Calculated properties

Ge3 Si7 (I-4m2, no. 119)
functional: GGA-PBEsol
enthalpy of formation: 0.01 eV atom⁻¹

Au1 Be1 (Pm-3m, no. 221)
functional: PBEsol+SOC
enthalpy of formation: -0.19 eV atom⁻¹

C3 Ta2 Zr1 (C2/m, no. 12)
functional: SCAN
remark: doubtful: it includes the strain energy of another functional's geometry
enthalpy of formation: -0.80 eV atom⁻¹

O4 Si1 Sn1 (Cmmm, no. 65)
functional: RPBE
enthalpy of formation: -1.76 eV atom⁻¹

NiSiAs (F-43m)
functional: GGA-PBEsol
enthalpy of formation: -0.18 eV atom⁻¹

Mo6C5 (C2/m)
functional: GGA-PBEsol
enthalpy of formation: -0.03 eV atom⁻¹

Al1 Ga1 N1 P1 (R3m, no. 160)
functional: r²SCAN
enthalpy of formation: -0.60 eV atom⁻¹

Ge1 O4 Si1 (Cm, no. 8), Cm-type order, 25% pairs of dissimilar atoms
functional: PBEsol+D3
remark: doubtful: it includes the strain energy of another functional's geometry
enthalpy of formation: -2.08 eV atom⁻¹

Sn2V2Te5 (P-3m1)
functional: rVV10
enthalpy of formation: -0.15 eV atom⁻¹

rhenium ditelluride (P-3m1, no. 164)
functional: revPBE
remark: doubtful: it includes the strain energy of another functional's geometry
enthalpy of formation: 0.31 eV atom⁻¹

Nb1 Re2 Ta1 (C2/m, no. 12)
functional: SCAN
remark: doubtful: it includes the strain energy of another functional's geometry
enthalpy of formation: -0.26 eV atom⁻¹

Ag2 Ni1 Pt1 Ru4 (P4/mmm, no. 123)
functional: vdW-DF
remark: doubtful: it includes the strain energy of another functional's geometry
enthalpy of formation: 0.70 eV atom⁻¹

C8 Si7 Sn1 (R3m, no. 160)
functional: DFT-LDA
remark: doubtful: it includes the strain energy of another functional's geometry
enthalpy of formation: -0.06 eV atom⁻¹

Mo1 O6 Se1 (Pmn2₁, no. 31)
functional: rev-vdW-DF2
enthalpy of formation: -1.12 eV atom⁻¹

Tl2TeI6 (Fm-3m)
functional: GGA-PBEsol
enthalpy of formation: -0.51 eV atom⁻¹

S4 Ta1 W1 (P-6m2, no. 187)
functional: rVV10
enthalpy of formation: -1.00 eV atom⁻¹

Rh1 Ta2 (I4/mcm, no. 140)
functional: r²SCAN
enthalpy of formation: -0.32 eV atom⁻¹

MgZn2O3 (P3m1)
functional: GGA-PBEsol
enthalpy of formation: -1.89 eV atom⁻¹

Hg1 Mg1 Se2 (P3m1, no. 156)
functional: GGA-PBEsol
enthalpy of formation: -0.70 eV atom⁻¹

C5 Mo1 Ta4 (R-3m, no. 166)
functional: DFT-LDA
remark: doubtful: it includes the strain energy of another functional's geometry
enthalpy of formation: -0.52 eV atom⁻¹

Hf3 Se8 Zr1 (P-42m, no. 111)
functional: AM05
enthalpy of formation: -1.03 eV atom⁻¹

Al1 In1 Sb2 (P3m1, no. 156)
functional: GGA-PBE
enthalpy of formation: -0.12 eV atom⁻¹

Re1 W3 (P4/mmm, no. 123)
functional: GGA-PBEsol
enthalpy of formation: 0.04 eV atom⁻¹

PbZrO3 (P4mm)
functional: GGA-PBEsol
enthalpy of formation: -2.52 eV atom⁻¹

Ta1 Ti1 W2 (Pmmm, no. 47)
functional: PET-MAD-S 1.6 (machine-learned potential)
enthalpy of formation: -0.07 eV atom⁻¹

NiCu2Sn (P-6m2)
functional: PET-OMat-S (machine-learned potential)
enthalpy of formation: 0.27 eV atom⁻¹
lab value: NiCu2Sn (alloy, Fm-3m): formation enthalpy = -56.39 kJ/mol (298 K, tin solution drop calorimetry)

Mg4TeSe3 (P-43m)
functional: PET-OMAD-S (machine-learned potential)
enthalpy of formation: -1.10 eV atom⁻¹

Cr4TiCN4 (P3m1)
functional: GGA-PBE
enthalpy of formation: -0.54 eV atom⁻¹

Hf1 O6 Sr2 Ti1 (P4/mmm, no. 123)
functional: DFT-LDA
remark: doubtful: it includes the strain energy of another functional's geometry
enthalpy of formation: -3.63 eV atom⁻¹

TaMoCo4 (P-6m2)
functional: MACE-MPA-0 (machine-learned potential)
enthalpy of formation: -0.12 eV atom⁻¹

Al1 Nb2 O8 Sc1 (C222, no. 21)
functional: GGA-PBEsol
enthalpy of formation: -3.01 eV atom⁻¹

cubic perovskite lanthanum scandium oxide (Pm-3m, no. 221)
functional: GGA-PBE
enthalpy of formation: -3.34 eV atom⁻¹